Simulation summary

Ge1 S1 (space group Cmcm, #63); HSE06, on the structure from rev-vdW-DF2; electronic contribution to the relative permittivity at the HSE06 level 17.00 [measured: Ge1 S1 (Pnma): electronic permittivity 14.8 (along c)]